Computed values

Compound	Space group	Case	Method	Remark	Electronic permittivity	experiment
zinc-blende aluminum phosphide	-	-	DFT (LDA)	-	8.33	electronic permittivity = 7.54
livingstonite HgSb₄S₈	-	geometry optimized at the r²SCAN-D4 level	DFT-r2SCAN	-	9.90	electronic permittivity = 7 (livingstonite, 295 K)
TlCl	Pm-3m	-	revPBE	-	4.56	electronic permittivity = 5 (square of refractive index, labelled sodium D line)
lime (calcium oxide)	-	-	B3LYP	-	3.32	electronic permittivity = 3.33 (rocksalt)
BaZnP2O7	P-1	-	DFT-PBEsol	-	3.05	-
paraelectric antimony sulfoiodide	-	-	B3LYP	it relaxed far from the starting structure	5.46	SbSI (phase not stated): electronic permittivity = 10 (along c, 295 K)
magnesium aluminate spinel	-	-	RPBE	-	3.09	electronic permittivity = 2.77 (300 K, infrared reflectance)
spinel sodium molybdate	-	-	r2SCAN+D3	-	2.83	-
potassium fluoride	Fm3̄m, #225	based on the r2SCAN crystal structure	r2SCAN with independent particles and r2SCAN's gap	-	2.02	electronic permittivity = 1.85
NaCl-type potassium bromide	-	-	DFT (LDA)	-	2.76	electronic permittivity = 2.33 (NaCl type)
w-aluminum nitride	-	based on the r2SCAN crystal structure	DFT-HSE06	on the structure from r²SCAN	4.15	electronic permittivity = 4.6
barium neodymium zinc oxide BaNd₂ZnO₅	I4/mcm, #140	-	B3LYP	-	4.10	-
rock-salt lithium chloride	-	-	r2SCANh	-	2.80	electronic permittivity = 2.79 (low temperature)
perovskite KZnF3	Pm-3m	on the r2SCAN structure	DFT-HSE06	on the structure from r²SCAN	2.19	electronic permittivity = 2.34 (cubic perovskite)
ilmenite nickel titanate	R3̄, #148	lattice parameters and atomic positions from r2SCAN+U	DFT-HSE06	on the structure from r²SCAN+U	5.15	-
NaCl-type lithium bromide	-	-	BLYP	-	3.23	electronic permittivity = 3.16